DFT results

LDA gives Na4ZrCO6 (C2) (+1.5% biaxial strain in the (010) plane) a calculated smallest direct gap of 3.643 eV.
LAK gives a sheet of MoW3Se8 a calculated smallest direct gap of 1.643 eV.
PBE0@PBE gives Mg2SSe (P-4m2, tetragonal) (uniaxial [110] strain of +0.5%) a calculated smallest direct gap of 4.484 eV.
r²SCAN gives HfSiC2 (P3m1, trigonal) a calculated smallest direct gap of 1.653 eV.
GW (G0W0@PBE) gives Sn2Ge2SSe3 (Pm, monoclinic) a calculated smallest direct gap of 1.189 eV.
B3LYP predicts that Ge2HfN4 (Cc, monoclinic) (+0.5% equibiaxial strain in (100)) has a calculated smallest direct gap of 3.127 eV.
Measurements on BP (F-43m) find a smallest direct gap of 4.25 eV (film, photo- and electroreflectance). HSE06@PBE predicts that boron phosphide (P-6m2, hexagonal) has a calculated smallest direct gap of 1.238 eV.
When unstrained Ge2SeS (alloy, Pnma) is measured, the smallest direct gap is 1.38 eV (polarised absorption and photoreflectance). r²SCAN predicts that Ge2SeS (Pmc21) (+1.2% biaxial strain in the (001) plane) has a calculated smallest direct gap of 1.488 eV.
r²SCAN+rVV10 predicts that HfSr2GeO6 (Fm-3m, cubic) (using the Sr2HfSnO6 cell parameters) has a calculated smallest direct gap of 4.109 eV.
PBE0 gives Cu3Sc2AlO6 (C2/m) (on the lattice of Cu3In2AlO6) a calculated smallest direct gap of 4.277 eV.
HSEsol gives a two-dimensional (2D) nanosheet of GST124 a calculated smallest direct gap of 1.094 eV.
Experiment gives Al2O3 (R-3c) a band gap of 8.8 eV (α (sapphire)). GLLB-SC predicts that alpha-alumina (R-3c, rhombohedral) has a calculated smallest direct gap of 9.576 eV.